Calculated properties

In experiments on MgO (magnesia, Fm-3m), the band gap is 7.8 eV. When MgO (magnesia) (P4$_{2}$/mnm, tetragonal) is calculated with HSE06, the calculated lowest direct bandgap is 5.129 eV.
When In4NP2As (Amm2) is calculated with GFN1-xTB (tight binding), the mean atomic volume is 24.4 A^3/atom.
When Sc2Tl2SSe3 (P3m1) is calculated with r²SCAN, the directionally averaged hole effective mass (harmonic mean) is 0.291 m0.
When Zn3CdBi2P2N8 (P1) is calculated with HISS, the electron effective mass is 0.49 m0.
When V$_{8}$Ni$_{3}$Pd (C2/m, monoclinic) is calculated with PBEsol, the compression modulus is 214 GPa.
We ran r²SCAN on FrKI$_{2}$ (R$\bar{3}$m, rhombohedral) (-3% biaxial strain in the (0001) plane) and found that its lowest ω$_{opt}$(Γ) (< 0 if imaginary) is 45.86 cm⁻¹, its average electronic part of the relative permittivity is 2.789, its directionally averaged long-wavelength refractive index is 1.670 and its birefringence n$_{∥}$ − n$_{⊥}$ relative to the optic axis is 0.026.
We ran MS1 on MnFeSn$_{2}$ (Fm$\bar{3}$m, cubic) and found that its net magnetic moment μ is 1.64 μ_B/atom.
When Pb$_{3}$Sn$_{3}$SeS$_{5}$ (Cm, monoclinic) (+1.5% biaxial strain in the (100) plane, other dimensions held) is calculated with r²SCAN, the lowest ω$_{opt}$(Γ) (< 0 if imaginary) is 36.59 cm⁻¹.
We ran PET-OMat-S (machine-learned potential) on SrMg2P2 (I4/mmm) and found that its formation enthalpy is -0.85 eV/atom.
We ran PBEsol on Sc$_{2}$TiSnN (P4/mmm, tetragonal) and found that its formation enthalpy is -1.19 eV/atom.
We ran PET-MAD-S 1.6 (machine-learned potential) on Ca$_{3}$Al$_{2}$As$_{4}$ (C2/c, monoclinic) (+2.4% biaxial strain in the (010) plane, other dimensions held) and found that its lowest ω$_{opt}$(Γ) (< 0 if imaginary) is 57.11 cm⁻¹.
We ran PBEsol on Sn$_{2}$Mo$_{2}$SSe$_{7}$ (P3m1, trigonal) (on the lattice of Ti2Mo2SSe7) and found that its calculated band gap is 0.00 eV.
When B$_{2}$NP (P$\bar{4}$m2, tetragonal) (at 6 GPa) is calculated with HSE06, the calculated band gap is 2.09 eV.
When CdHgZn$_{6}$Se$_{8}$ (P3m1, trigonal) is calculated with PET-MAD-S 1.6 (machine-learned potential), the VRH shear modulus G is 23.94 GPa, the polycrystalline Young's modulus (Hill) is 62.90 GPa, the C$_{11}$ is 88.04 GPa, the C$_{12}$ is 41.17 GPa, the C$_{13}$ is 34.33 GPa and the C$_{33}$ is 111.5 GPa.
When W$_{4}$VRu (P4/mmm, tetragonal) is calculated with SCAN, the D(E) averaged from about 0.2 eV below to about 0.2 eV above E$_{F}$ is 0.833 states/eV per atom.
In the lab, unstrained TiRh3 (Pm-3m) shows a = 3.845 Å (annealed at 600 to 900 C) and a density of 10.51 g/cm³. When TiRh$_{3}$ (Pm$\bar{3}$m, cubic) (+1.5% uniaxial strain along [111]) is calculated with r²SCAN, the unit-cell edge length a is 3.832 Å, the D$_{calc}$ is 10.52 g/cm^3, the average nearest-neighbor distance is 2.694 Å, the shortest Ti–neighbor distance in the first coordination shell is 2.694 Å, the maximum first-shell bond length around titanium is 2.726 Å and the mean ε$_{trans}$ is -0.294 %.
We ran PBEsol on Sc$_{2}$S$_{2}$Te (Immm, orthorhombic) (remark: without LO-TO splitting) and found that its highest-frequency Γ mode without LO–TO splitting is 331 cm⁻¹.
Measurements on unstrained CuSbS2 (Pnma) find a volume of 20.70 Å³/atom (diffraction). When chalcostibite CuSbS2 (Pnma) (+2.4% biaxial strain in the (100) plane) is calculated with r²SCAN, the mean atomic volume is 21.8 A^3/atom.
We ran r²SCAN on MnRh$_{2}$Al$_{3}$ (P4/mmm, tetragonal) and found that its D(E) averaged from about 0.2 eV below to about 0.2 eV above E$_{F}$ is 0.265 states/eV per atom, its spin polarisation near the Fermi level is 6.33 % and its maximum atom-resolved spin moment is 2.992 μB.
We ran optPBE-vdW on Al5N3P2 (R-3m) and found that its mean atomic volume is 11.2 A^3/atom.
When AuAlF$_{6}$ (R$\bar{3}$, rhombohedral) (on the lattice of CuAlF6) is calculated with r²SCAN+D3(BJ)-ATM (remark: doubtful: a missing or small moment may come from starting with too little spin, or none), the D(E) averaged from about 0.2 eV below to about 0.2 eV above E$_{F}$ is 1.339 states/eV per atom.
When SnMoO4 (I41md) is calculated with MACE-MPA-0 (machine-learned potential) (remark: not the ground state), the compression modulus is 204 GPa.
When InGa5ScN7 (R3m) is calculated with PBEsol, the compression modulus is 169 GPa.
We ran PBEsol on Ti$_{2}$Cu$_{3}$Ga (P4/mmm, tetragonal) (on the lattice of Ti2Ru3Ga) and found that its net magnetic moment μ is 0.12 μ_B/atom.